{"compound": "PbF2", "space_group": "Fm-3m", "expt.": "band gap = 5.84 eV (298 K, reflectance)", "method": "GW (G0W0@PBE)", "calculated minimum direct energy gap [eV]": 6.555}